With B3PW91, we obtain for B1 silver chloride (+0.8% uniaxial strain along [001]) a calculated VBM–CBM gap of 2.21 eV. Measurements on unstrained AgCl (Fm-3m) find a band gap of 3.0 eV.
Calculations on FeB-type titanium monosilicide (at 10 GPa) with optB88-vdW yield a calculated VBM–CBM gap of 0.00 eV. Measurements on TiSi (Pnma) at ambient pressure find a band gap of 0 eV (metallic, no gap).
With GW (G₀W₀@PBEsol), we obtain for ZnKP in P63/mmc (-1% biaxial strain in the (0001) plane) a calculated VBM–CBM gap of 1.45 eV.
With HSE06@PBE, we obtain for Ca2H3PO6 in P-62m a calculated VBM–CBM gap of 3.43 eV.
With optB88-vdW, we obtain for PbTiS2Se2 in P3m1 a calculated VBM–CBM gap of 0.00 eV.
Calculations on CdGa2Se4 in Fd-3m (on the lattice of CdAl2Se4) with DFT (LDA) yield a calculated VBM–CBM gap of 0.32 eV. As measured, unstrained CdGa2Se4 (I-4) has a band gap of 2.43 eV (single crystal, photoelectric measurements).
Calculations on Pb3PSb in Pmm2 with DFT-PBEsol yield a calculated VBM–CBM gap of 0.00 eV.
With DFT-PBEsol, we obtain for HgCsBr3 in Pm-3m (-2% uniaxial strain along [111]) a calculated VBM–CBM gap of 0.00 eV. When unstrained HgCsBr3 (trigonal noncentrosymmetric, P32) is measured, the band gap is 3.0 eV (powder, UV-vis diffuse reflectance).